{"formula": "WMo", "sg": "Cmmm", "case": "+2.4% biaxial strain in the (100) plane", "xc": "CHGNet 0.3.0 (machine-learned potential)", "V/N [A^3/atom]": 16.3}
{"formula": "hexagonal YAlO3", "sg": "P63/mmc", "xc": "r²SCAN", "V/N [A^3/atom]": 11.8, "observed": "volume 12.34 Å³/atom (diffraction)"}
{"formula": "Rb2AgInCl6 double perovskite", "sg": "Fm-3m", "case": "-1% biaxial strain in the (001) plane", "xc": "r²SCAN", "V/N [A^3/atom]": 27.8}
{"formula": "antiperovskite YPd3B", "xc": "GGA-PBEsol", "V/N [A^3/atom]": 15.4}
{"formula": "cubic ordered In0.5Ga0.5", "sg": "Pm-3m", "xc": "MACE-MPA-0 (machine-learned potential)", "V/N [A^3/atom]": 23.3}
{"formula": "Ge5Si3", "sg": "P3m1", "xc": "GGA-PBEsol", "V/N [A^3/atom]": 21.9}
{"formula": "tetragonal Ti7Cu3Al4", "sg": "P4mm", "case": "ε_biax = -3% in the (001) plane", "xc": "GGA-PBE", "V/N [A^3/atom]": 15.0}
{"formula": "wurtzite aluminium arsenide", "xc": "PBE+D3(BJ)", "V/N [A^3/atom]": 22.8, "observed": "AlAs (F-43m): volume 22.67 Å³/atom (diffraction)"}
{"formula": "In2GaN3", "sg": "Cm", "xc": "GFN1-xTB (tight binding)", "V/N [A^3/atom]": 15.7}
{"formula": "MgZnO2", "sg": "P4/mmm", "case": "+3% uniaxial strain along [110]", "xc": "GGA-PBEsol", "V/N [A^3/atom]": 9.7}
{"formula": "Mg5ZnO6", "sg": "C2/m", "case": "-0.75% biaxial strain in the (010) plane", "xc": "SevenNet-l3i5 (machine-learned potential)", "V/N [A^3/atom]": 9.6}
{"formula": "rhombohedral Ca2PI", "sg": "R-3m", "xc": "PBE+D3", "V/N [A^3/atom]": 29.1, "observed": "volume 29.75 Å³/atom (diffraction)"}
{"formula": "α-PbO2-type germanium oxide", "xc": "PET-MAD-S 1.6 (machine-learned potential)", "V/N [A^3/atom]": 9.1, "observed": "GeO2 (P42/mnm): volume 9.26 Å³/atom (diffraction)"}
{"formula": "tetragonal TiNb3Ru4", "sg": "P4/mmm", "case": "ε_biax = -3.6% in the (001) plane", "xc": "GGA-PBE", "V/N [A^3/atom]": 15.5}
{"formula": "face-centered cubic gold", "xc": "GGA-PBEsol", "V/N [A^3/atom]": 17.3, "observed": "volume 16.88 Å³/atom (293 K, diffraction)"}
{"formula": "tetragonal SrNi4Ge2", "sg": "I4/mcm", "xc": "GGA-PBE", "V/N [A^3/atom]": 15.1}
{"formula": "monoclinic ordered Hf0.5Zr0.5Cl4", "sg": "P2", "xc": "PET-OMAD-S+D3(BJ) (machine-learned potential)", "V/N [A^3/atom]": 25.5}
{"formula": "cubic Laves phase lanthanum dialuminide", "xc": "GGA-PBEsol", "V/N [A^3/atom]": 21.8}
{"formula": "orthorhombic Mg3B5C", "sg": "Amm2", "case": "ε_biax = +2.4% in the (010) plane", "xc": "GGA-PBE", "V/N [A^3/atom]": 9.6}
{"formula": "rhombohedral AgCuAl2", "sg": "R3m", "xc": "PET-MAD-S 1.6 (machine-learned potential)", "V/N [A^3/atom]": 15.1}
{"formula": "Hf3C2", "sg": "P63/mmc", "case": "at 1.5 GPa", "xc": "SevenNet-0 (machine-learned potential)", "V/N [A^3/atom]": 15.4}
{"formula": "tetragonal SrCaTiSnO6", "sg": "I-4", "case": "ε_biax = -1.5% in the (100) plane", "xc": "rigid-ion Morse (force field)", "V/N [A^3/atom]": 12.1}
{"formula": "Ru2B3", "sg": "P63/mmc", "case": "+1% biaxial strain in the (0001) plane", "xc": "GGA-PBEsol", "V/N [A^3/atom]": 9.4, "observed": "unstrained Ru2B3 (P63/mmc): volume 9.36 Å³/atom (diffraction)"}
{"formula": "trigonal Hg3S2Se", "sg": "P3m1", "xc": "GGA-PBE", "V/N [A^3/atom]": 28.1}
{"formula": "tetragonal SnCdS2", "sg": "P4mm", "case": "P = 0.5 GPa", "xc": "LDA", "V/N [A^3/atom]": 22.1}
{"formula": "rhombohedral Ga5Al2P2As5", "sg": "R3m", "case": "uniaxially strained by +1.5% along [1-100]", "xc": "GFN1-xTB (tight binding)", "V/N [A^3/atom]": 23.1}
{"formula": "monoclinic Al2B2N3Sb", "sg": "Cm", "xc": "PET-OMat-S (machine-learned potential)", "V/N [A^3/atom]": 14.0}
{"formula": "rhombohedral ordered Sn0.125Ge0.875", "sg": "R3m", "case": "ε_biax = -1.5% in the (0001) plane", "xc": "GGA-PBE", "V/N [A^3/atom]": 25.5}
{"formula": "orthorhombic InBPAs", "sg": "Pmm2", "xc": "PET-OMat-S (machine-learned potential)", "V/N [A^3/atom]": 19.3}
{"formula": "monoclinic RuNiSi2", "sg": "P21", "case": "uniaxially strained by +1% along [010]", "xc": "MACE-MPA-0 (machine-learned potential)", "V/N [A^3/atom]": 12.2}
{"formula": "Zn2SSe", "sg": "P3m1", "xc": "Stillinger-Weber (force field)", "V/N [A^3/atom]": 21.4}
{"formula": "WMo3S8", "sg": "Pmm2", "xc": "rev-vdW-DF2", "V/N [A^3/atom]": 17.9}